Within PBEsol, As substituting for P (As_P) in LaPt2SnP (space group Cmme) (1/6 substitution) (remark: doubtful: the average over energy may be far from the value at the Fermi level itself, and can even change the other way) is found to have a density of states within about 0.4 eV of the Fermi energy of 0.474 states/eV per atom.
Within HSE06, Heusler NbCo2Al is found to have a density of states within about 0.4 eV of the Fermi energy of 0.254 states/eV per atom and a maximum local spin moment of 1.410 Bohr magnetons. As measured, it has an ordered moment of 0.67 μB (for Co).